First-principles data

Crystal	Symmetry	System	Theory	Remark	Result	observed
SrSbH	R3m	-	PBEsol	-	elastic stiffness constant C44 23.12 GPa; Poisson's ratio (Voigt–Reuss–Hill average) 0.282; polycrystalline longitudinal elastic wave velocity vl 3.314 km s⁻¹; polycrystalline transverse sound velocity 1.825 km s⁻¹; Debye temperature from elastic constants 206.6 K	-
MnV3Ta2	R-3m, rhombohedral	on the lattice of Zr2V3Mn	PET-OMat-S (machine-learned potential)	without LO-TO splitting	top zone-centre optical mode 329 cm^-1	-
AlB2-type yttrium diboride	-	-	MS2	doubtful: it includes the strain energy of another functional's geometry	heat of formation -0.60 eV per atom	-
LaAg5	F-43m	-	HSE06	-	heat of formation -0.20 eV per atom	-
rhombohedral CuLaO3	-	+2.4% uniaxial strain along [11-20]	r²SCAN	-	lattice parameter a 5.453 Å; mass per unit volume 7.208 g/cm³; mean NN distance 2.051 Å; shortest bond length from La to its first coordination sphere 2.459 Å; ⟨ε⊥⟩ -0.801 %	unstrained CuLaO3 (R-3c): a = 5.499, c = 13.217 Å (diffraction)
BiLi2Rb4Sb	Amm2, orthorhombic	+3% uniaxial strain along [001]	evGW0@PBEsol	-	calculated bandgap 1.13 eV	-
HfK2I6	R-3, rhombohedral	-	PBEsol	-	calculated bandgap 2.16 eV	-
ordered Hg0.25Zn0.75S	P-43m, cubic	-	DD-r2SCANH	-	calculated bandgap 2.61 eV	-
MgB2C2	Pnnm, orthorhombic	at 20 GPa	PET-MAD-S 1.6 (machine-learned potential)	-	mean atomic volume 8.0 Å^3/atom	-
Zr3S2Se4	R3	-2% uniaxial strain along [0001]	HSE06+D3	-	mean atomic volume 24.6 Å^3/atom	-
GeSi5	I-4m2, tetragonal	-0.8% uniaxial strain along [001]	r²SCAN	-	mean atomic volume 20.4 Å^3/atom	-
Pb2ZnBr5Cl	Cm, monoclinic	-	HSE06	-	calculated lowest direct band-gap energy E_dir 4.132 eV	-
thorium mononitride	Fm-3m, cubic	on the lattice of ScN	HSE06	-	N(E) within ~0.2 eV of EF 0.317 states/eV per atom; mean Fermi speed 12.00 10⁵ m/s	-
Hg2SiS4	I-4	-	PBEsol	-	average electron effective mass 0.20 m_0	-
ordered In1.5Al0.5AsBi	P3m1, trigonal	-	HSE06	-	Voigt–Reuss–Hill shear modulus 21.58 GPa; E_VRH 56.08 GPa; elastic stiffness constant C11 75.49 GPa; elastic stiffness constant C12 34.16 GPa; elastic stiffness constant C13 25.93 GPa; elastic stiffness constant C33 96.93 GPa	-
ordered MgS0.5Te0.5	R3m, rhombohedral	-	HSE06	without LO-TO splitting	top zone-centre optical mode 374 cm^-1	-